Benchmark for C8H6O4S2W (P-1)

### Volume
| source | value | notes |
|---|---|---|
| lab | 13.60 Å³/atom | 100 K, diffraction |
| rVV10 | 13.15 Å³/atom | calculated |
| HSE06+D3 | 13.67 Å³/atom | calculated |
| r²SCAN+rVV10 | 13 Å³/atom | calculated |
| r²SCAN+D3(BJ) | 13.18 Å³/atom | calculated |